DFT results

Within PET-OMat-S (machine-learned potential), Au4Ag2CdSn2 (space group Cm) is found to have a formation energy of -0.09 eV/atom.
Within HSE06 hybrid DFT, Sr2ZnGe2OS6 (space group P-421m) is found to have an elastic constant C44 of 19.69 GPa, a Poisson's ratio (Hill average) of 0.282, a longitudinal speed of sound in a polycrystal of 4.706 km/s, a transverse speed of sound in a polycrystal of 2.594 km/s and an elastic Debye temperature of 301.6 K.
The neutral antimony vacancy (site 5 of 6) in InAl5Sb6 (space group No. 6) (calculated in a cell of 24 atoms) was studied in r2SCAN meta-GGA (remark: doubtful), where its net spin moment of the cell equals 0.333 μB and its largest spin moment on one atom equals 0.054 μB.
Mg4SnTe2Se3 (space group Cm) was studied in HSE06 hybrid DFT, where its mean distance from Te to its 4 nearest neighbours equals 2.829 Å and its mean distance from Se to its 4 nearest neighbours equals 2.667 Å.
Within GGA-PBEsol, silver replacing gold (7-fold site) in Au3Sn2Sb2 (space group No. 12) (1 in every 12 substituted) is found to have a density of states within about 0.4 eV of the Fermi level of 0.418 states/eV per atom.
In substituting for Ga in Sr2RuGa6 (space group P-3) (1 in 18) was studied in HSE06 hybrid DFT, where its density of states within about 0.4 eV of the Fermi level equals 0.337 states/eV per atom.
NbNi4 (001) (space group No. 74) (12.2 Å thick film) was studied in r2SCAN meta-GGA, where its work function equals 4.77 eV.
Cd substituting for Mg (next to 12 Mg) in Mg7Sb (space group Fm-3m) (1 in 28) was studied in HSE06 hybrid DFT (remark: doubtful: it includes the strain energy of another functional's geometry), where its substitution energy equals -0.42 eV.
KGaSb4 (space group No. 62) was studied in r2SCAN0, where its computed widest gap near the Fermi level equals 1.576 eV and its computed gap between filled and empty levels equals 1.576 eV.
Within r2SCAN meta-GGA, a (10-11) slab of Pt2Sn5 (ca. 8 Å thick, outermost tin exchanged for lead) is found to have a density of states within about 0.2 eV of the Fermi level of 0.369 states/eV per atom.
Within HSE06 hybrid DFT, Zr8N3O2 (110) (space group No. 12) (5.5 Å thick film) (remark: doubtful: it includes the strain energy of another functional's geometry) is found to have a surface energy of 1.87 J/m2.
Within GGA-PBEsol, In10N2AsP3Sb4 (space group No. 6) is found to have a mean distance from P to its 4 nearest neighbours of 2.559 Å and a mean distance from As to its 4 nearest neighbours of 2.619 Å.
Within HISS+SOC, MgHg2SeTe2 (space group Cm) is found to have a computed smallest direct gap of 0.890 eV and a hole mass (harmonic mean over directions) of 0.164 m_e.
Within r2SCAN meta-GGA, ordered AgSn0.5Ge0.5Te2 (space group No. 42) is found to have a lattice constant a of 8.603 Å, a lattice constant b of 10.26 Å and a lattice constant c of 11.82 Å.
CoPt2Ge4 (space group C2/m) was studied in SevenNet-l3i5 (machine-learned potential), where its lowest optical phonon at the zone centre (negative if imaginary) equals 56.81 cm⁻¹.
LaNiGa3 (100) (space group No. 119) (6.3 Å thick film) was studied in HISS+SOC (remark: doubtful: it includes the strain energy of another functional's geometry), where its surface energy equals 1.18 J/m2.
Zr3VIn2C2 (11-20) (space group No. 156) (8.1 Å thick film) was studied in HSE06 hybrid DFT, where its work function equals 3.19 eV.
Within HSE06 hybrid DFT, the neutral hafnium vacancy (15-fold site) in Hf3GaN (space group No. 63) (pure-element reservoirs, 30-atom supercell) (remark: doubtful: it includes the strain energy of another functional's geometry) is found to have a formation energy of 3.22 eV.
A (10-10) slab of Y3PtZn3Si2 (~12 Å thick, indexed on the ordered crystal's axes, outermost Y replaced by Lu) was studied in r2SCAN meta-GGA, where its work function equals 3.19 eV.
Neutral interstitial gallium in Pt2GaSi (space group No. 11) (calculated in a cell of 32 atoms) was studied in GGA-PBEsol, where its density of states within about 0.4 eV of the Fermi level equals 0.213 states/eV per atom.
Within rev-vdW-DF2, V2GaC MAX phase (10-10) (10.0 Å thick film) (remark: doubtful: it includes the strain energy of another functional's geometry) is found to have a surface energy of 3.15 J/m2.
Within r2SCAN meta-GGA, the (11-20) surface of SrBiO3 (space group R-3) (6.1 Å film) is found to have an ionization potential of 5.49 eV.
Within GGA-PBEsol, MoMnF5 (space group No. 15) is found to have a largest spin moment on one atom of 4.491 μB.
matlockite-type gadolinium oxide chloride was studied in r2SCAN meta-GGA, where its magnetic moment equals 2.33 μB/atom.
PtAu3B4 (space group No. 21) was studied in GGA-PBEsol, where its formation energy equals 0.35 eV/atom.
Mg3IrAu2 (101) (space group No. 123) (15.0 Å thick film) was studied in PET-OMAD-S (machine-learned potential), where its surface energy equals 1.43 J/m2.
Within HSE06 hybrid DFT, V2IrC (11-20) (space group No. 160) (7.1 Å thick film) is found to have a computed band gap of 0.00 eV.
Mn substituting for Nb in monoclinic AlNbO4 (space group C2/m) (1 in 6) was studied in TM, where its net spin moment of the cell equals 2 μB and its largest spin moment on one atom equals 2.409 μB.
Within r2SCAN meta-GGA, a neutral lanthanum-on-barium antisite in BaLa3Ag4 (space group No. 123) (calculated in a cell of 32 atoms) is found to have a mean outward shift of the defect site's first shell of neighbours of -0.088 Å and a largest shift of a host atom of 0.155 Å.
Within DD-RSH-CAM, ZnAlNO (space group No. 26) is found to have a computed widest gap near the Fermi level of 4.536 eV and a computed gap between filled and empty levels of 4.536 eV.
Within PET-MAD-S 1.6 (machine-learned potential), the neutral palladium vacancy (site 3 of 3) in RhPd3Ge4 (space group No. 6) (pure-element reservoirs, 32-atom supercell) is found to have a formation energy of 1.92 eV.
Co2B (dicobalt boride) (space group No. 140) was studied in PBEsol+SOC, where its density of states within about 0.4 eV of the Fermi level equals 1.057 states/eV per atom, its largest spin moment on one atom equals 0.982 μB and its largest orbital moment on one atom, in size equals 0.036 μB. In experiments on it, the ordered moment is 0.76 μB (tetragonal I4/mcm, for Co, magnetization).